Calculated properties

Q: What does DFT-PBEsol give for the Al-Fe-Co compound AlFeCo2 [#123] (on the lattice of BeFeCo2)?
A: The net magnetic moment μ is 1.1 μB per atom.
Experimentally, unstrained AlFeCo2 (Fm-3m) has a saturation moment per atom of 1.35 μB (polycrystal, 4.2 K, SQUID magnetometry).

Task: estimate the WC result for ordered K2Se0.25S0.75 [#221].
Answer: computed Eg 2.2 eV

Task: estimate the optB88-vdW result for ordered HgS0.125Te0.875 [#47] (on the lattice of Sn8STe7).
Answer: DOS near EF (about ±0.4 eV) 0.572 states/eV per atom

Task: estimate the GFN1-xTB (tight binding) result for SnSi5C6 [P3m1].
Answer: elastic constant C13 82.82 GPa, elastic constant C33 425.6 GPa and elastic constant C44 96.19 GPa

Q: What does PBE+D3(BJ) give for MgZnBr4 [P2/m] (remark: without LO-TO splitting)?
A: The highest-frequency Γ mode without LO–TO splitting is 284 cm-1.

Task: estimate the DFT-PBEsol result for the tantalum vanadium nitride Ta2VN3 [#174] (-0.8% uniaxial strain along [1-100]).
Answer: unit-cell parameter a 5.059 Å, c lattice constant 2.822 Å, volumetric mass density 12.01 g/cc, average nearest-neighbor distance 2.042 Å, minimum distance from Ta to its nearest neighbors 2.012 Å and longest Ta–neighbour distance in the first coordination sphere 2.129 Å

Q: What does DFT (r2SCAN) give for TaNbO5 [C2/m] (-3.6% uniaxial strain along [010], other dimensions held)?
A: The energy relative to the unstrained structure is 35.36 meV atom⁻¹ and the longitudinal stress in uniaxial tension (+) or compression (−) is -20.64 GPa.

Task: estimate the DFT (r2SCAN) result for WGe2SiO8 [#156] (remark: doubtful: it includes the strain energy of another functional's geometry).
Answer: ΔEf -1.8 eV/atom

Q: What does DFT (r2SCAN) give for lautite (CuAsS) (+0.5% biaxial strain in the (010) plane) (remark: doubtful: the gap is so narrow that the bands may be crossed or inverted)?
A: The computed Eg is 0.0 eV.

Q: What does HSE06@PBE give for the barium aluminum tantalum oxide Ba2AlTaO6 [#123]?
A: The computed smallest direct gap is 3.162 eV.

Q: What does DFT-PBEsol give for In2GaAlO6 [R3]?
A: The CBM effective mass is 0.22 m_0.

Task: estimate the SevenNet-0 (machine-learned potential) result for Al4PBi2Sb [#156].
Answer: elastic constant C44 16.34 GPa, VRH Poisson's ratio 0.345, longitudinal acoustic velocity (polycrystalline average) 3.747 km/s, vt (polycrystal) 1.823 km/s and Debye temperature from elastic constants 198.4 K

Q: What does DFT-PBE give for GaSbTe3 [Immm] (at 4 GPa)?
A: The unit-cell parameter a is 4.207 Å, the unit-cell parameter b is 6.020 Å, the c lattice constant is 22.04 Å, the volumetric mass density is 6.834 g/cc, the average nearest-neighbor distance is 2.956 Å and the average distance from the Ga site to its 6 nearest neighbors is 2.975 Å.

Task: estimate the DFT (r2SCAN) result for ordered Sn2.25Si0.75O4 [#21] (+3% biaxial strain in the (001) plane, other dimensions held).
Answer: computed Eg 2.0 eV

Q: What does r²SCAN+SOC give for the scandium oxide Sc2O3 [#33]?
A: The mh* (harmonic average over directions) is 2.489 m_0.

Q: What does PBE0@PBE give for Sr2CdTeO6 [C2/m] (on the lattice of Sr2MgTeO6)?
A: The computed smallest direct gap is 4.608 eV.
Measurements on unstrained Sr2CdTeO6 (P21/c) find a band gap of 3.8 eV (powder, diffuse reflectance).